First-principles data

1. Sb2O5 (Cmcm): HSE06@PBE theoretical widest gap near the Fermi level 1.825 eV, theoretical gap between filled and empty levels 1.825 eV; vs observed: Sb2O5 (phase not stated): band gap 3.0 eV (anodic passive film on the metal)
2. Al4Ga4P5As3 (No. 8): RPBE theoretical widest gap near the Fermi level 1.411 eV, theoretical gap between filled and empty levels 1.411 eV
3. MnK2F4 (No. 139), H(i)^×, 28-atom supercell: HSE06 (remark: doubtful) theoretical widest gap near the Fermi level 2.521 eV
4. Sn6Hf2PS15 (No. 12), pair in the middle configuration: HSE06 theoretical widest gap near the Fermi level 0.984 eV, theoretical gap between filled and empty levels 0.984 eV, net spin moment of the cell 2 μB, largest spin moment on one atom 0.307 μB
5. Mg2H2O3 (No. 164), N(O) (6-fold site), substitution level 1/12: r2SCAN+D4 theoretical widest gap near the Fermi level 2.417 eV, theoretical gap between filled and empty levels 1.166 eV
6. ZrLi2TeO6 (No. 146), Se(Te), substitution level 1/4: r2SCAN theoretical widest gap near the Fermi level 2.743 eV, theoretical gap between filled and empty levels 2.743 eV; vs observed: undoped ZrLi2TeO6 (R3): band gap 4.06 eV
7. B1 SrTe: HSE06@PBE theoretical widest gap near the Fermi level 2.513 eV, theoretical gap between filled and empty levels 2.513 eV; vs observed: smallest direct gap 3.6 eV (optical spectroscopy)
8. SiS2, two-dimensional crystal: HSEsol theoretical widest gap near the Fermi level 4.587 eV, theoretical gap between filled and empty levels 4.587 eV
9. BaTiO3 (Amm2), under +2.4% of biaxial strain in the (001) plane: RPBE theoretical widest gap near the Fermi level 2.089 eV, theoretical gap between filled and empty levels 2.089 eV; vs observed: BaTiO3 (P4mm): band gap 3.3 eV (n-type)
10. Ag3Li3Cl5Br (No. 156): HSE06@PBE theoretical widest gap near the Fermi level 2.859 eV, theoretical gap between filled and empty levels 2.859 eV
11. Be3CdS3Se (No. 156), Be(i)^×, 32-atom supercell: HSE06@PBE theoretical widest gap near the Fermi level 1.526 eV, theoretical gap between filled and empty levels 1.029 eV
12. alpha-LaS2: PBEsol theoretical widest gap near the Fermi level 0.371 eV, theoretical gap between filled and empty levels 0.371 eV
13. Ga2In2P3As (No. 25), V(In)^× (next to 2 As and 2 P), 32-atom supercell: PBEsol theoretical widest gap near the Fermi level 0.308 eV, theoretical gap between filled and empty levels 0.000 eV
14. Hf3ZrO8 (P1): LDA theoretical widest gap near the Fermi level 3.932 eV, theoretical gap between filled and empty levels 3.932 eV
15. ordered Ge1.5Si1.5N4 (No. 6): HSE06@PBE theoretical widest gap near the Fermi level 4.836 eV, theoretical gap between filled and empty levels 4.836 eV
16. hexagonal Na3P (P63/mmc), Sb substituting for P, 1 in 6: PBE+D3 theoretical widest gap near the Fermi level 0.415 eV, theoretical gap between filled and empty levels 0.415 eV
17. Al2PAs (R3m), Ga substituting for Al (next to 4 As), 1 in 16: PBEsol+D3 theoretical widest gap near the Fermi level 1.208 eV, theoretical gap between filled and empty levels 1.208 eV
18. ZnCdSeTe (No. 160), Ag(Zn), substitution level 1/7: PBEsol theoretical widest gap near the Fermi level 0.470 eV, theoretical gap between filled and empty levels 0.000 eV
19. Al2GaSb3 (No. 156), Hg(Ga) (site 1 of 2), substitution level 1/6: PBEsol theoretical widest gap near the Fermi level 0.212 eV, theoretical gap between filled and empty levels 0.000 eV
20. thortveitite-type V2Cd2O7: PBE theoretical widest gap near the Fermi level 2.453 eV, theoretical gap between filled and empty levels 2.453 eV
21. ordered In0.5Al1.5O3 (No. 146), Li(i)^×, 40-atom supercell: PBE+rVV10L theoretical widest gap near the Fermi level 3.497 eV, theoretical gap between filled and empty levels 0.000 eV
22. TiZrPb2O6 (No. 25): HSEsol theoretical widest gap near the Fermi level 3.565 eV, theoretical gap between filled and empty levels 3.565 eV
23. NbTaO5 (No. 10): PBE theoretical widest gap near the Fermi level 2.476 eV, theoretical gap between filled and empty levels 2.476 eV
24. Bi2O2Se (No. 139), O(i)^×, 25-atom supercell: WC theoretical widest gap near the Fermi level 0.288 eV, theoretical gap between filled and empty levels 0.288 eV